Simulation summary

ordered CuAl0.5Ga0.5Te2 (Pc, monoclinic) by HSE06 -> theoretical electronic band gap 1.52 eV; vs experiment: CuAl0.5Ga0.5Te2 (alloy, I-42d): band gap 1.42 eV (nanostructure)
Co2Ni3Pt5Cu6 (P1), P1 order with 41% unlike pairs by SevenNet-0 (machine-learned potential) -> volume 12.8 Å³/atom
BaRhO3 (P63/mmc) by LDA -> D(E) averaged from about 0.2 eV below to about 0.2 eV above E_F 0.557 states/eV per atom
ordered Rb0.5Na0.5PbSb (P3m1, trigonal) by PBEsol -> isotropic shear modulus μ (Hill approximation) 10.68 GPa, Young's modulus (Voigt–Reuss–Hill average) 27.37 GPa, elastic stiffness coefficient c11 39.63 GPa, elastic stiffness coefficient c12 15.26 GPa, elastic stiffness coefficient c13 15.35 GPa, elastic stiffness coefficient c33 23.31 GPa
ordered Sc0.25In0.75N (P-43m, cubic) by SG4 -> bulk modulus B_0 139 GPa
CsRbLi2Cd2Te4 (C222) by r2SCAN -> electron band mass 0.20 mₑ
GaMnPdHf (F-43m, cubic) by MACE-MPA-0 (machine-learned potential) -> volume 15.7 Å³/atom
Au6CeSi2 (P4/mmm, tetragonal) by HSE06 (remark: doubtful: the run may have ended in a false, metastable or unconverged electronic or spin state) -> D(E) averaged from about 0.2 eV below to about 0.2 eV above E_F 0.571 states/eV per atom, spin polarization ratio near the Fermi energy 48.16 %
Y3SbO6 (R-3) by HSE06 -> theoretical E_g^dir 3.168 eV
Co5Ga (Cmmm), spins ferromagnetic by PBEsol -> D(E) averaged from about 0.4 eV below to about 0.4 eV above E_F 1.260 states/eV per atom, spin polarization ratio near the Fermi energy -54.21 %, largest local magnetic moment (spin contribution) 1.409 μB
ordered PbS0.2Se0.8 (Immm, orthorhombic) by N12-SX -> theoretical E_g^dir 0.906 eV
ZrSn2Ge3Se12 (P1, triclinic) by MACE-MPA-0 (machine-learned potential) -> bulk modulus B_0 12 GPa
C2N2S3 (Pnma, orthorhombic), external pressure of 8 GPa by rVV10 -> directional harmonic mean hole mass ⟨1/m_h*⟩⁻¹ 1.675 mₑ
orthorhombic zinc tin nitride (Pna21, orthorhombic) by r2SCAN+D3(BJ) -> energy relative to the R3m phase -121.0 meV atom⁻¹
TaCo2 (Fd-3m) by PBEsol+DMFT -> largest long-lived d-shell local moment in the paramagnetic state 0.248 μB, maximum instantaneous local moment of a d shell 1.478 μB, QP mass enhancement 1.370
Cu3Au3P2S8 (P1, triclinic) by PET-OMat-S (machine-learned potential) -> lowest optical phonon frequency at Γ (imaginary shown as negative) 27.19 1/cm
Mg2Ba2Sb3 (C2/m, monoclinic), +0.5% [001] uniaxial strain by PBEsol -> theoretical electronic band gap 0.23 eV
Cu2Nb (I4/mmm, tetragonal), in the unit cell of MoCu2 by MACE-MPA-0 (machine-learned potential) -> isotropic shear modulus μ (Hill approximation) 46.99 GPa, Young's modulus (Voigt–Reuss–Hill average) 129.7 GPa, elastic stiffness coefficient c11 241.4 GPa, elastic stiffness coefficient c12 144.3 GPa, elastic stiffness coefficient c13 158.4 GPa, elastic stiffness coefficient c33 222.7 GPa
HfSi4C5 (R3m, rhombohedral) by r2SCAN -> lattice parameter along the a axis 3.168 Å, lattice parameter c 39.35 Å, crystallographic density D_x 5.111 g/cm³, mean nearest-neighbor separation 1.911 Å
SiO2 (I41/amd), +1% uniaxial strain along [100], other dimensions held by HSE06 -> theoretical electronic band gap 7.41 eV; vs experiment: unstrained SiO2 (amorphous): band gap 8.9 eV (approximate)
GaAuTe2 (I4/mcm, tetragonal) by PBEsol -> formation energy per atom 0.11 eV atom⁻¹
TaFeSr2O6 (P4/mmm, tetragonal), (001) biaxial strain, ε_∥ = +3%, ε_⊥ = 0 by vdW-DF-cx -> D(E) averaged from about 0.2 eV below to about 0.2 eV above E_F 0.284 states/eV per atom, spin polarization ratio near the Fermi energy -43.28 %, largest local magnetic moment (spin contribution) 3.413 μB, strain energy 28.10 meV atom⁻¹, average in-plane stress (σ_xx + σ_yy)/2 (tensile > 0) 11.00 GPa
ordered In0.75Ga0.25As0.5Sb0.5 (Pmm2, orthorhombic), (001) biaxial strain, ε_∥ = +3%, ε_⊥ = 0 by r2SCAN -> mean nearest-neighbor separation 2.725 Å, shortest As–neighbor distance in the first coordination shell 2.618 Å, longest As bond length in the first coordination shell 2.721 Å
ordered In0.5Al0.5P0.5As0.5 (P3m1, trigonal) by HSE06 -> theoretical electronic band gap 1.59 eV
1T-HfS2 (P-3m1), +2% uniaxial strain along [0001], other dimensions held by vdW-DF-C09 -> electron band mass 0.52 mₑ
GaAgSe2O8 (C2/m, monoclinic), +2.4% [001] uniaxial strain by HSE12s -> theoretical E_g^dir 3.878 eV
ordered ZnS0.4Se0.2Te0.4 (C2/m, monoclinic) by r2SCAN -> volume 20.1 Å³/atom
CBrN (R3m, rhombohedral) by LDA -> electron band mass 1.12 mₑ
zirconium tritelluride (P4/nmm, tetragonal) by r2SCAN -> theoretical electronic band gap 0.00 eV; vs experiment: ZrTe3 (monoclinic, P21/m): band gap 0 eV (a metal, no gap)
InAuNb (P63/mmc, hexagonal) by AM05 -> D(E) averaged from about 0.2 eV below to about 0.2 eV above E_F 0.971 states/eV per atom
BeCdSnGeP4 (I-4) by HSE06 -> theoretical electronic band gap 1.44 eV
C5H5NTe3 (P-1, triclinic) by rVV10 (remark: doubtful: the gap is so narrow that the bands may be inverted) -> directional harmonic mean hole mass ⟨1/m_h*⟩⁻¹ 0.628 mₑ